Calculated properties

CoTi2Ge2 (P4/mbm), (100) surface, 12.1 Å film
functional: hybrid DFT (HSE06)
WF: 4.01 eV

Ir2ErSi2 (No. 139)
functional: TASK
density of electronic states g(E) within roughly 0.4 eV on either side of the Fermi level: 0.686 states/eV per atom
spin polarization near the Fermi level: -62.90 %
largest on-site spin moment: 2.686 μ_B
measured: ordered moment = 8.76 μB (for Er, neutron diffraction and Mössbauer study)